NaC2O3N2H3 (P21/m): theory against experiment

Volume. Experiment gives 10.03 Å³/atom (150 K, diffraction). Calculations give 9.97 Å³/atom with r2SCAN.